## brizziite (sodium antimonate), (11-20)-oriented surface, slab thickness = 8.0 Å
DFT (PBEsol) results
ionization potential (IP): 6.89 eV

## Re3S4Cl [No. 2]
PBE+D3(BJ) results
a: 6.336 angstrom
unit-cell parameter b: 6.388 angstrom
cell length c: 8.573 angstrom
theoretical density: 7.492 g cm⁻³
⟨d_NN⟩: 2.378 angstrom
average interlayer spacing: 7.928 angstrom

## BiSbSeTe2 [R3m]
PBE+D3(BJ) results
formation energy from the elements: -0.24 eV/atom

## rutile SnO2 [P42/mnm], (100) surface, 4.8 Å film
HSE06@PBE results
electron affinity χ: 6.16 eV
experiment: SnO2 (P42/mnm): electron affinity 4.8 eV

## WMoS2Se2 [No. 156], neutral sulfur-site vacancy (next to 3 W), 24-atom simulation cell, -1.5% equibiaxial strain parallel to (0001)
HSEsol results
theoretical largest energy gap near the Fermi level: 1.073 eV
theoretical energy of the lowest unoccupied state relative to the highest occupied state: 1.073 eV
experiment: WMoS2Se2 (alloy, P63/mmc): optical gap 1.74 eV (nanostructure, UV-Vis absorbance)

## Al5GaN4P2 [P31m]
DFT (PBEsol) results
volume per atom: 13.4 Å^3/atom

## LaSe (lanthanum monoselenide), thin film exposing the (001) face, ≈9 Å thick, La → Mn substitution at the outermost La sites
PW91 results
density of states within about 0.2 eV of the Fermi energy: 0.451 states/eV per atom
spin polarisation in the vicinity of the Fermi level: -69.46 %
maximum local spin moment: 4.347 μB

## Co (cobalt) [No. 227]
DFT (PBEsol) results
density of states within about 0.2 eV of the Fermi energy: 1.211 states/eV per atom
spin polarisation in the vicinity of the Fermi level: -71.58 %
maximum local spin moment: 1.809 μB
experiment: Co (P63/mmc): ordered moment 1.71 μB (powder, for Co)

## Ga2AlP2Sb [No. 156], (11-20)-oriented surface, slab thickness = 8.1 Å
DFT (PBE) results
⟨d_NN⟩: 2.415 angstrom
film thickness t from the outermost nuclear positions: 7.354 angstrom
smallest interatomic separation: 2.343 angstrom

## TaNbCN [No. 160], (11-20)-oriented surface, slab thickness = 4.7 Å
DFT (PBEsol) results
density of states within about 0.2 eV of the Fermi energy: 0.609 states/eV per atom

## ZrNbF6 [No. 225], neutral zirconium-on-niobium antisite, supercell of 32 atoms
DFT (PBE) results
density of states within about 0.4 eV of the Fermi energy: 0.773 states/eV per atom

## NaLiSn4As4 [No. 10]
DFT (PBE) results
density of states within about 0.4 eV of the Fermi energy: 0.298 states/eV per atom
modulus of rigidity (Hill average): 14.35 GPa
VRH-averaged elastic modulus E: 37.61 GPa
maximum zone-centre phonon frequency ω_max of the modelled cell: 205.5 1/cm
mixing energy relative to NaSn2As2 and LiSn2As2 in the R-3m structure: 7.347 meV per atom
polycrystalline Poisson's ratio ν (Hill average): 0.310